{"compound": "MgZnS₂", "space_group": "R3̄m, no. 166", "method": "HSE06@PBE", "calculated smallest direct gap [eV]": 2.498}
{"compound": "LiGe₂N₃", "space_group": "Cmc2₁, no. 36", "method": "HSEsol", "calculated smallest direct gap [eV]": 4.304, "experiment": "band gap = 3.9 eV (powder, diffuse reflectance)"}
{"compound": "Ga₈Se₅S₃", "space_group": "P3m1, no. 156", "system": "+0.5% biaxial strain in the (0001) plane", "method": "LDA", "calculated smallest direct gap [eV]": 0.829}
{"compound": "BiCuSeO", "space_group": "P4/nmm, no. 129", "system": "-1% biaxial strain in the (110) plane", "method": "HSE06", "calculated smallest direct gap [eV]": 1.400}